Calculated properties

r2SCAN run on NiCrV2 (P4/mmm, #123) finished: volume = 12.5 Å³/atom
r2SCAN run on SnAgLa (P-6m2, #187) finished: volume = 26.8 Å³/atom
r2SCAN+rVV10 run on HgKCs2Cl5 (Cmc21, #36) finished: volume = 32.9 Å³/atom
r2SCAN run on TiNb2B6 (P6/mmm) finished: volume = 9.0 Å³/atom
r2SCAN run on YCu8Zn3 (P3m1) finished: volume = 13.7 Å³/atom
r2SCAN run on Al2Au3 (Pnma, #62) finished: volume = 17.5 Å³/atom
r2SCAN run on PdLiPSe4 (I4/mcm, #140) finished: volume = 25.1 Å³/atom
r2SCAN+rVV10 run on Na2RbSbS4 (I-42m, #121) finished: volume = 27.8 Å³/atom
r2SCAN run on Ga2AgMg (P4/mmm, #123) finished: volume = 17.5 Å³/atom
r2SCAN run on TaHf2C2 (C2/c, #15) finished: volume = 14.3 Å³/atom
r2SCAN+rVV10 run on UPdRbS3 (Cmcm, #63) finished: volume = 24.1 Å³/atom
r2SCAN run on BiPd6Sb (P4/mmm, #123) finished: volume = 16.8 Å³/atom
r2SCAN run on ScMgAu2 (P4/mmm) finished: volume = 18.6 Å³/atom
r2SCAN run on AgK3O2 (Ibam, #72) finished: volume = 20.4 Å³/atom; vs observed: AgK3O2 (P212121): volume 21.24 Å³/atom (diffraction)
r2SCAN run on GaInLa6 (P4/mmm, #123) finished: volume = 31.4 Å³/atom
r2SCAN+rVV10 run on In2CdBaCl6 (R-3, #148) finished: volume = 31.0 Å³/atom
r2SCAN run on BeRh3Ce2 (R-3m, #166) finished: volume = 16.9 Å³/atom
r2SCAN+rVV10 run on C6H8IN3O2 (P-1, #2) finished: volume = 10.5 Å³/atom; vs observed: volume 11.45 Å³/atom (298 K, diffraction)
r2SCAN run on Zn8Ag2Ir (Immm, #71) finished: volume = 14.9 Å³/atom
r2SCAN run on CuPdCoZr2 (P21/m, #11) finished: volume = 16.6 Å³/atom
r2SCAN run on Pt2SnSe3 (P-3m1) finished: volume = 21.6 Å³/atom
r2SCAN run on SnRhHf (P-62c, #190) finished: volume = 18.6 Å³/atom
r2SCAN run on Zn3TaTi4 (P4/mmm, #123) finished: volume = 16.1 Å³/atom
r2SCAN run on SnInAgMg (Cm, #8) finished: volume = 24.1 Å³/atom